Calculated properties

Q: What does HSE give for rhombohedral CdZn$_4$Se$_5$ (space group No. 160)?
A: The calculated band gap is 1.94 eV.
Measurements on Cd0.2Zn0.8Se (alloy, zincblende, F-43m) find a band gap of 2.37 eV (film, 300 K, spectroscopic ellipsometry).

Q: What does HSE give for orthorhombic NbTa (space group No. 65) (using the NbMo cell parameters)?
A: The calculated band gap is 0.00 eV.

Q: What does WC give for triclinic CaB$_2$ZrS$_3$O$_3$ (space group No. 1)?
A: The electron effective mass is 1.50 m₀.

Q: What does GGA-PBEsol give for triclinic Sn$_3$PO$_4$F$_3$ (space group No. 1) (using the Ge$_3$PO$_4$F$_3$ cell parameters)?
A: The static dielectric constant κ is 17.5.

Q: What does r2SCAN+D4 give for orthorhombic AuS$_2$Br (space group No. 20)?
A: The electron effective mass is 0.39 m₀.

Task: estimate the HSE result for BaInN (space group P4/nmm).
Answer: calculated band gap 0.00 eV

Q: What does GGA-PBEsol give for gamma′-TiCo$_3$ (remark: doubtful: the run may have ended in a false, metastable or unconverged electronic or spin state)?
A: The volume per atom is 11.2 Å³ per atom.
In experiments on TiCo3 (Pm-3m), the volume is 11.80 Å³/atom (diffraction).

Q: What does LDA give for tetragonal PtNi$_2$Pb (space group No. 119)?
A: The near-Fermi-level density of states (DOS, window half-width ≈ 0.2 eV) is 0.726 states/eV per atom and the average Fermi velocity is 3.859 10⁵ m/s.

Task: estimate the GGA-PBEsol result for KLiZrF6 (space group P312).
Answer: modulus of rigidity (Hill average) 12.19 GPa, Young's modulus (Voigt–Reuss–Hill average) 31.55 GPa, elastic stiffness constant C$_{11}$ 49.56 GPa, elastic stiffness constant C$_{12}$ 22.27 GPa and elastic stiffness constant C$_{13}$ 15.64 GPa

Task: estimate the HSE result for rhombohedral MgCd$_3$SSe$_3$ (space group No. 160) (remark: without LO-TO splitting).
Answer: highest optical phonon frequency at Γ 307 cm^-1

Task: estimate the HSE12s result for orthorhombic Li$_3$ClI$_2$ (space group No. 44) (biaxially strained by -1.5% in the (001) plane).
Answer: calculated direct gap E$_g$,dir 5.239 eV

Q: What does GGA-PBEsol give for triclinic ZnInAlSe$_3$S (space group No. 1)?
A: The electron effective mass is 0.17 m₀.

Q: What does r2SCAN+D4 give for monoclinic Si$_2$Te$_3$S (space group No. 8)?
A: The formation energy is -0.22 eV atom⁻¹.

Task: estimate the r²SCAN result for rhombohedral LaNaSeTe (space group No. 166).
Answer: orientationally averaged effective hole mass (harmonic average) 1.411 m₀

Task: estimate the PET-OMAD-S (machine-learned potential) result for tetragonal CaH$_2$ (space group No. 136).
Answer: total energy with respect to the Pnma structure 150.7 meV atom⁻¹

Q: What does vdW-DF-C09 give for rhombohedral NiCrF$_6$ (space group No. 148) (remark: not the ground state; doubtful: it includes the strain energy of another functional's geometry)?
A: The formation energy is -2.24 eV atom⁻¹.